Ni5(TeO3)4Br2 (C2/c): calculated and measured properties

### Volume
| source | value | notes |
|---|---|---|
| expt. | 15.45 Å³/atom | diffraction |
| r2SCAN+U+rVV10 | 15.23 Å³/atom | calculated |